First-principles data

| compound | symmetry | case | experimental value | theory | remark | result |
|---|---|---|---|---|---|---|
| AlAs | Pbca | - | AlAs (F-43m): smallest direct gap = 3.02 eV (300 K), band gap = 2.16 eV; AlAs (zincblende, F-43m): density = 3.76 g/cm³ | HSE06 | - | calculated minimum direct energy gap 2.77 eV; bandgap calculated with spin–orbit coupling (SOC) 2.37 eV; density 3.51 g/cm^3; energy above the lowest-energy combination of other phases 74 meV per atom |
| La2Bi3RhTe9 | P31m | - | - | r2SCAN+rVV10 | - | magnetization M 0.00 μ_B/atom |
| Ac2SnO | Cmcm | (011) slab | - | r2SCAN | - | specific surface energy 0.75 J/m^2 |
| CsNiPd3Te2 | Amm2 | (001) slab | - | RPBE | - | RPBE ΔE_ads(*H) 0.14 eV |
| Ba23Sr6BeO30 | P1 | - | - | PBE0 | - | density 5.73 g/cm^3; energy above the lowest-energy combination of other phases 42 meV per atom |
| Y4GaTe3 | P2/c | - | - | PBEsol | - | V/N 27.6 Å³/atom |
| HfZr2C2 | C2/c | (11-1) surface | - | r2SCAN | - | specific surface energy 2.13 J/m^2 |
| ordered WGe1.5Si0.5 | P4mm | isolated As impurity | - | r2SCAN | - | solution energy of As on the Ge site 0.31 eV; enthalpy of solution of As substituting for Ge at the solubility limit 0.47 eV; volume change per As atom substituting for Ge 1.0 Å3 |
| columbite TiO2 | - | - | TiO2 (P42/mnm): volume = 10.41 Å³/atom (diffraction) | HSE06 | - | V/N 10.1 Å³/atom |
| Ni26Pt6Ge30BAs | Pm | - | - | r2SCAN | - | density 9.34 g/cm^3; energy above the lowest-energy combination of other phases 28 meV per atom; E_coh 4.67 eV/atom; total DOS at the Fermi energy 0.27 per eV per atom |
| ordered Hf0.4Zr0.2Ti0.4OsIrAl | C2 | - | - | r2SCAN | - | magnetization M 0.00 μ_B/atom |
| TlRh3O6 | Cmcm | (001) surface, slab: large | - | RPBE | relaxed again to a volume 10% larger than its try's | RPBE ΔE_ads(*O) 3.20 eV |
| ordered Cd0.2Zn0.8Te | P3m1 | - | - | a search for surface states (r2SCAN+rVV10) | may differ on a face or cut of like energy | calculated extent of unoccupied surface states into the band gap 0.00 eV; calculated extent of occupied surface states into the band gap 0.00 eV; calculated energy range of the band gap covered by surface states 0.00 eV |
| NaOsO3 | P21/m | (100) slab | - | PET-MAD | - | adsorption energy of intact H2 from a machine-learned potential, with geometries optimized by the same potential -0.10 eV |
| ZnGaOF3 | Pmn21 | - | - | HSE06 | - | calculated band gap 4.50 eV |
| OsIrSiP7 | P1 | (021) slab | - | r2SCAN | may be polar | specific surface energy 1.57 J/m^2 |
| Cu3Mn3O8 | P43212 | - | - | r2SCAN | - | density 5.72 g/cm^3; E_coh 4.68 eV/atom |
| Ni3Rh2AgGa4Bi | Cmcm | - | - | r2SCAN | - | ΔE_f -0.35 eV/atom |
| K4Zr3Se6 | R-3m | compare: mixture | - | LDA | - | LDA equilibrium volume 25.72 Å³/atom; LDA formation energy -1.305 eV/atom |
| Bi2NiO4 | P4/ncc | (001) slab, spin-restricted | - | r2SCAN | - | specific surface energy 0.53 J/m^2 |
| CaBi2O6 | P-31m | - | - | r2SCAN+rVV10 | - | calculated minimum direct energy gap 1.83 eV |
| Sc2HfTaRu4 | R-3m | (12-38) slab | - | r2SCAN | - | specific surface energy 2.72 J/m^2 |
| CsTh2I5 | P-1 | - | - | r2SCANh | - | V/N 45.3 Å³/atom |
| Li2CaO2 | P-3m1 | - | - | PBE0 | - | magnetization M 0.00 μ_B/atom |